Simulation summary

Mo2NbSi6 (C222) by MS-B86bl -> density of states N(E) averaged over approximately EF ± 0.2 eV 0.274 states/eV per atom
AgCuTi4 (Cmmm) by DFT (PBEsol) -> density of states N(E) averaged over approximately EF ± 0.2 eV 0.635 states/eV per atom
L12 AuAg3 (Pm-3m) by rev-vdW-DF2 (remark: doubtful) -> density of states N(E) averaged over approximately EF ± 0.2 eV 0.306 states/eV per atom, average Fermi velocity 10.79 10⁵ m/s
Y2S (P6_3mc), cell parameters taken from Sc2S by DFT-LDA -> density of states N(E) averaged over approximately EF ± 0.2 eV 0.613 states/eV per atom
L12 GaFe3 (Pm-3m), +3% shear, axes [001] and [110] by DFT (r2SCAN) -> density of states N(E) averaged over approximately EF ± 0.2 eV 0.400 states/eV per atom, average Fermi velocity 3.535 10⁵ m/s, DOS spin polarization near EF -42.36 %, largest local spin magnetic moment μ_spin 2.593 μ_B, strain energy 4.454 meV atom⁻¹, shear stress σs 3.922 GPa; vs observed: unstrained GaFe3 (Fm-3m): ordered moment 1.7 μB (for Fe)
AlZr3C (Pm-3m), cell parameters taken from Ti3AlC by LAK -> density of states N(E) averaged over approximately EF ± 0.2 eV 0.293 states/eV per atom
GaYLaGe (Amm2) by DFT (PBEsol) -> density of states N(E) averaged over approximately EF ± 0.2 eV 0.804 states/eV per atom, average Fermi velocity 2.651 10⁵ m/s, arithmetic mean of the Voigt and Reuss shear moduli 43.30 GPa, E_VRH 107.5 GPa, ħω_p (directional average) 3.015 eV, (ρλ)_avg over directions 17.64 10⁻¹⁶ Ω m²
GaCr3 (Fm-3m) by DFT-LDA -> density of states N(E) averaged over approximately EF ± 0.2 eV 0.423 states/eV per atom, average Fermi velocity 2.450 10⁵ m/s, DOS spin polarization near EF -20.22 %, largest local spin magnetic moment μ_spin 2.193 μ_B
GaTi6As2 (P-62m) by hybrid DFT (HSE06) -> density of states N(E) averaged over approximately EF ± 0.2 eV 0.278 states/eV per atom, arithmetic mean of the Voigt and Reuss shear moduli 81.10 GPa, E_VRH 205.3 GPa, C11 272.6 GPa, C12 99.26 GPa, C13 102.8 GPa
NiAs-type CuSn, biaxially strained by +2.4% in the (10-10) plane, cell otherwise fixed by DFT (PBEsol) -> density of states N(E) averaged over approximately EF ± 0.2 eV 0.343 states/eV per atom, average Fermi velocity 11.38 10⁵ m/s, strain energy 12.92 meV atom⁻¹, mean in-plane stress σ∥ (positive = tensile) 4.442 GPa
MgRuAl (Pmmm) by DFT (PBEsol) -> density of states N(E) averaged over approximately EF ± 0.2 eV 0.547 states/eV per atom, average Fermi velocity 4.776 10⁵ m/s, DOS spin polarization near EF -4.17 %, arithmetic mean of the Voigt and Reuss shear moduli 51.53 GPa, E_VRH 132.7 GPa, largest local spin magnetic moment μ_spin 0.183 μ_B
Hf2CN (Pmma) by DFT-LDA -> density of states N(E) averaged over approximately EF ± 0.2 eV 0.364 states/eV per atom